Simulation summary

Crystal	Symmetry	System	Functional	Remark	Calculated Eg [eV]	expt.
Y5RuIr4(110) slab	P4/mmm	t_film = 9.6 Å	HSE06 hybrid DFT	-	0.00	-
HfAgZn	P-62m	-	r2SCAN meta-GGA	-	0.00	-
AgZn2GaO4	I-42m	-	HSE06 hybrid DFT	-	1.63	-
Cs2SnBrI3	Immm	-	DFT-LDA	-	0.99	-
Sc10Ag8SnSi	I4/mmm	-	HSE06 hybrid DFT	-	0.00	-
ordered Ga0.6Al0.4P(100) slab	C2	t_film = 4.3 Å	r2SCAN+D3(BJ)	-	1.09	-
SnS(001) slab	P212121	t_film = 13.9 Å	HSE06 hybrid DFT	-	1.63	bulk SnS (Pnma): band gap = 1.08 eV (300 K, optical absorption)
HfSn2S2Te3Se	P1	-	HSE06+D3(BJ)	doubtful: it relaxed to a cell whose proportions differ from the given one's by over 8%	0.00	-
LaRhNiGa2(100) slab	P4/nmm	t_film = 8.5 Å	HISS	-	0.00	-
Sr5MgIn4	-	(110) film, about 9 Å thick, with Al for the outermost In	HSE06 hybrid DFT	-	0.00	-
Al4SnSiTe2	I-4	-	WC	-	0.88	-
EuPtGe(001) slab	P213	t_film = 9.7 Å	HSE06 hybrid DFT	-	0.00	bulk EuPtGe (P213): band gap = 0 eV (metallic, no gap)
LaAuAl	Imm2	-	HSE06 hybrid DFT	-	0.00	-
RbBrF2	R-3m	-	r2SCAN meta-GGA	-	3.41	-
K2NaGaH6	Fm-3m	-	GW (G₀W₀@HSE06)	-	3.51	-
Fe9AlGa2	P-3m1	-	r2SCAN+rVV10	-	0.00	-
Mg2TiAu3	P4/mmm	(101) surface, 9.1 Å film	PBEsol+DMFT	-	0.00	-
Y6AuSe5	C2/m	(010) surface, 12.1 Å film	DFT (PBEsol)	-	0.00	-
VPdTe4	Cm	2D form, layer count 1	optB86b-vdW	-	0.00	-
AgAl(100) slab	C2/m	t_film = 8.2 Å	r2SCAN meta-GGA	-	0.00	-
Lu4Sc2IrO12	P1	-	DFT (PBEsol)	-	0.27	-
Ge3C2(110) slab	Imm2	t_film = 11.4 Å	HISS+SOC	-	0.69	-
MnPt3(0001) slab	P63/mmc	t_film = 9.0 Å	HSE06 hybrid DFT	-	0.00	-
TiCl2	Cm	-	DD-r2SCANH	-	1.36	-
MoMnAs	-	(110) film, about 8 Å thick (on the ordered crystal's own axes), with Ti for the outermost Mn	DFT (PBEsol)	-	0.00	-
SnPt3S2Se6	Pm	2D form, 2L	HSE06+D3	-	1.46	-
Zn4Ga5Al2	C2/m	-	r2SCAN meta-GGA	-	0.00	-
Nb3Ru4Cu(100) slab	I4/mmm	t_film = 4.4 Å	DFT (PBEsol)	-	0.00	-
Mg6Pt2Ag	P-3m1	(10-10) surface, 11.9 Å film	r2SCAN meta-GGA	-	0.00	-
A15 Mo3Sn	-	-	PBEsol+DMFT	-	0.00	-
Na2ZnPH	P21/m	(100) surface, 12.0 Å film	HISS	-	1.77	-
HfB2	-	(10-11)-oriented slab, about 15 Å thick, with zirconium in place of the outermost hafnium	HSE12s	-	0.00	-